Calculated properties

formula, space group, system, functional, remark, result, measured
BaHgSe2, Pmc2_1, -, HSE06+D3, -, E_form -1.38 eV per atom, -
titanium tetrachloride, P2_1/c, -, PBE, -, length of lattice vector a 10.910 Å; lattice constant b 7.153 Å; unit cell dimension c 10.890 Å; interaxial angle β 102.47 deg, -
antimony sulfobromide, Pnma, -, BEEF-vdW, -, computed direct band gap 1.91 eV, band gap = 2.2 eV
hcp hafnium, P6_3/mmc, -, rev-vdW-DF2, -, C33 203 GPa; C44 50.6 GPa; C66 56.5 GPa, "C33 = 200.8 GPa (hcp, single crystal, 173 K, contains 4.1 mass% Zr), C44 = 55.7 GPa (hexagonal, single crystal, 293 K), C66 = 52 GPa (single crystal, 298 K)"
Ba2GdInSe5, Cmc2_1, -, BLYP, -, E_form -1.70 eV per atom, -
γ-CuI, F-43m, on the r2SCAN+rVV10 structure, an optimally tuned hybrid with spin-orbit coupling, -, computed band gap 2.99 eV, band gap = 2.95 eV (298 K)
1T-tin disulfide, -, geometry: r2SCAN-rVV10, r2SCAN0, -, computed direct band gap 3.64 eV, smallest direct gap = 2.88 eV (optical measurement)
SrZrO3, Pnma, -, PBE0, -, E_form -3.44 eV per atom, "formation enthalpy = -1768 kJ/mol (orthorhombic perovskite, powder, 298.15 K, emf third-law analysis combined with binary oxide data)"
Sr2(VO)3(SeO3)5, Pnma, -, r2SCAN+U, -, m_spin(V) 0.72 Bohr magnetons, -
Li2MoO4, R-3, -, r2SCANh, -, computed direct band gap 5.82 eV, -
Ag2Nb(S2)(P2S6), Pnma, -, r2SCAN0, -, E_form -0.56 eV per atom, -
Heusler Ni2HfAl, Fm-3m, -, r2SCAN+D4, -, length of lattice vector a 6.030 Å, a = 6.08 Å
chalcopyrite copper indium telluride, -, -, PBE+D3, -, E_form -0.18 eV per atom, formation enthalpy = -107.1 kJ/mol
galena (lead sulfide), -, -, HSE06, -, length of lattice vector a 5.964 Å, a = 5.94 Å (cubic)
rutile iron(II) fluoride, P4_2/mnm, -, OFR2, in its own antiferromagnetic order, total magnetic moment per atom 0.00 μB per atom, "FeF2 (amorphous): saturation moment per atom = 1.3 μB (film, approximate; saturated at high field, below 21 K, magnetization)"
delafossite silver indium oxide, R-3m, -, HSE06, -, computed band gap 1.63 eV, "band gap = 2.05 eV (3-layer polytype, powder, diffuse reflectance)"